DFT results

| Crystal | Symmetry | System | Functional | Mean atomic volume [Å3/atom] | observed |
|---|---|---|---|---|---|
| CaLaIO6 | P-31c | no spin | PBE | 15.1 | - |
| Co2 Cr1 Fe1 | #123 | - | r2SCAN | 11.4 | - |
| Mg1 Pd1 Y1 | #189 | non-spin-polarized | r2SCAN | 21.6 | - |
| Al1 Hg1 La1 Te4 | #23 | - | r2SCAN | 32.4 | - |
| ordered RbIn<sub>0.5</sub>Ga<sub>0.5</sub>H<sub>2</sub> | #12 | - | r2SCAN | 21.9 | - |
| Mn1 P2 Sr1 | #66 | - | r2SCAN | 21.6 | - |
| AuCd | P31m | - | r2SCAN | 18.8 | volume 18.32 Å³/atom (diffraction) |
| K3NaW2Tc2O12 | I-4m2 | - | r²SCAN+rVV10 | 11.8 | - |
| Cu4 O5 Pt1 | #10 | - | r2SCAN | 11.2 | - |
| LiCl·6H2O | Fmm2 | - | r²SCAN+D3 | 7.6 | - |
| F1 O3 V2 | #9 | - | r²SCAN+U+rVV10 | 10.3 | - |
| Li1 Mg1 Mn2 Te4 | #121 | - | PBE | 31.3 | - |
| B4 Ba1 Os4 | #86 | - | r2SCAN | 13.3 | - |
| Ga2SnCl8 | C2/m | - | optB86b-vdW | 28.5 | - |
| ordered In<sub>0.25</sub>Al<sub>0.75</sub>P | #215 | - | HSEsol | 21.3 | - |
| Ag1 Bi1 Br2 Se1 | #62 | - | HSE06+D3 | 26.1 | - |
| Cs2 Li4 Se1 Te2 | #139 | - | r2SCAN | 29.3 | - |
| Bi1 Cl1 Te1 | #186 | - | PBE | 37.4 | - |
| P1 S3 Sc3 | #47 | - | r²SCAN+rVV10 | 20.3 | - |
| tetragonal YOCl | - | - | r²SCAN+D4 | 16.7 | volume 16.75 Å³/atom (diffraction) |
| Li2 Sn1 Te2 | #164 | - | r²SCAN+rVV10 | 26.6 | - |
| K3TiS4 | P-421c | - | r²SCAN+rVV10 | 28.4 | - |
| Ag6 F27 Lu7 | #174 | - | HSE06 | 12.8 | - |
| H1 Te1 U1 | #129 | - | PBE | 19.7 | - |
| B7 Si5 U3 | #6 | - | r2SCAN | 13.1 | - |
| Au1 Ba2 Bi1 | #225 | - | r2SCAN | 36.4 | - |
| N1 Na1 Sn1 | #186 | - | rev-vdW-DF2 | 17.6 | volume 17.44 Å³/atom (220 K, diffraction) |
| tavorite Fe(SO<sub>4</sub>)F | #15 | - | PBE | 12.6 | - |
| Ba3 Br2 Fe2 O5 | #199 | - | r²SCAN+rVV10 | 21.1 | volume 20.86 Å³/atom (diffraction) |
| Li2 O2 V1 | #164 | - | r²SCAN+rVV10 | 8.6 | - |
| As1 Cl9 S13 | #146 | - | r²SCAN+D4 | 27.0 | - |
| Ba1 K1 O6 Os2 | #225 | - | r2SCAN | 12.4 | - |